r2SCAN predicts that Sr3Au4Ge4 in Immm has a V/N of 23.5 Å3/atom.
r2SCAN+rVV10 predicts that AuBiSb in C2 has a V/N of 28.3 Å3/atom.
r2SCAN gives Y4AlSi3 in Pmm2 a V/N of 22.6 Å3/atom.
r2SCAN gives CuTi2(PO4)3 in R-3c a V/N of 12.3 Å3/atom.
r2SCAN gives Sr2Pt3Zn4In in P-4m2 a V/N of 20.3 Å3/atom.
r2SCAN predicts that Sc8C3NS3 in R-3m has a V/N of 15.6 Å3/atom.
r2SCAN gives filled skutterudite EuRu4P12 a V/N of 15.4 Å3/atom.
r2SCAN+rVV10 gives MnS2 in P-3m1 a V/N of 18.2 Å3/atom. Experiment gives MnS2 (Pa-3) a volume of 18.76 Å³/atom (diffraction).